{"compound": "KSc2AgO4", "space_group": "C2/m", "method": "PBEsol", "lattice constant a [Å]": 12.47, "lattice constant b [Å]": 3.196, "lattice constant c [Å]": 5.538, "density [g/cm³]": 4.753, "mean distance to the nearest neighbour [Å]": 2.137, "β of the conventional cell [°]": 107.7}
{"compound": "LiPd2Sn", "space_group": "Fm-3m", "lab value": "a = 6.264 Å (diffraction)", "method": "PBE", "lattice constant a [Å]": 6.352, "density [g/cm³]": 8.774, "mean distance to the nearest neighbour [Å]": 2.750}
{"compound": "CsGaO2", "space_group": "Fd-3m", "system": "at 5 GPa", "method": "r2SCAN", "lattice constant a [Å]": 8.296, "density [g/cm³]": 5.458, "mean distance to the nearest neighbour [Å]": 2.207}
{"compound": "W2MoO9", "space_group": "Cmmm", "system": "+0.8% uniaxial strain along [001]", "method": "PBE", "lattice constant a [Å]": 7.455, "lattice constant b [Å]": 12.88, "lattice constant c [Å]": 3.860, "density [g/cm³]": 5.443, "mean distance to the nearest neighbour [Å]": 1.918, "shortest distance from Mo to its first shell of neighbours [Å]": 1.911}
{"compound": "Ti2NbCo9", "space_group": "Cmmm", "system": "+3.6% uniaxial strain along [100]", "method": "r2SCAN", "lattice constant a [Å]": 5.218, "lattice constant b [Å]": 15.10, "lattice constant c [Å]": 3.498, "density [g/cm³]": 8.663, "mean distance to the nearest neighbour [Å]": 2.500, "shortest distance from Nb to its first shell of neighbours [Å]": 2.535}
{"compound": "TiCoCu2", "space_group": "P4mm", "system": "+0.5% biaxial strain in the (001) plane", "method": "PBEsol", "lattice constant a [Å]": 3.053, "lattice constant c [Å]": 5.226, "density [g/cm³]": 7.973, "mean distance to the nearest neighbour [Å]": 2.456, "shortest distance from Cu to its first shell of neighbours [Å]": 2.459, "longest distance from Cu to its first shell of neighbours [Å]": 3.053}
{"compound": "InCuO", "space_group": "P-42m", "method": "PBEsol", "lattice constant a [Å]": 4.280, "lattice constant c [Å]": 11.05, "density [g/cm³]": 6.380, "mean distance to the nearest neighbour [Å]": 1.995}
{"compound": "Pt4GeSi3", "space_group": "Pm", "method": "PBEsol", "lattice constant a [Å]": 5.629, "lattice constant b [Å]": 3.629, "lattice constant c [Å]": 5.958, "density [g/cm³]": 12.78, "mean distance to the nearest neighbour [Å]": 2.430, "β of the conventional cell [°]": 90.19}
{"compound": "Hf2ZrSe4Te2", "space_group": "C2/m", "system": "+3.6% biaxial strain in the (100) plane", "method": "PBE+D3(BJ)", "lattice constant a [Å]": 14.25, "lattice constant b [Å]": 3.906, "lattice constant c [Å]": 9.336, "density [g/cm³]": 6.841, "mean distance to the nearest neighbour [Å]": 2.713, "shortest distance from Hf to its first shell of neighbours [Å]": 2.653}
{"compound": "Ga2AsBr", "space_group": "R3m", "system": "-0.5% biaxial strain in the (0001) plane", "method": "rev-vdW-DF2", "lattice constant a [Å]": 4.024, "lattice constant c [Å]": 24.02, "density [g/cm³]": 4.350, "mean distance to the nearest neighbour [Å]": 2.559, "shortest distance from Br to its first shell of neighbours [Å]": 2.757, "longest distance from Br to its first shell of neighbours [Å]": 2.757}
{"compound": "KLaNbRuO6", "space_group": "F-43m", "system": "+1.5% uniaxial strain along [111]", "method": "PBEsol", "lattice constant a [Å]": 7.904, "density [g/cm³]": 6.295, "mean distance to the nearest neighbour [Å]": 2.115, "shortest distance from Nb to its first shell of neighbours [Å]": 1.960, "longest distance from Nb to its first shell of neighbours [Å]": 1.979, "mean transverse strain [%]": -0.398}
{"compound": "Hf3TiS8", "space_group": "P2/m", "system": "+1.5% biaxial strain in the (001) plane", "method": "PBE+D3(BJ)", "lattice constant a [Å]": 6.230, "lattice constant b [Å]": 3.602, "lattice constant c [Å]": 11.33, "density [g/cm³]": 5.485, "mean distance to the nearest neighbour [Å]": 2.504, "shortest distance from Hf to its first shell of neighbours [Å]": 2.534}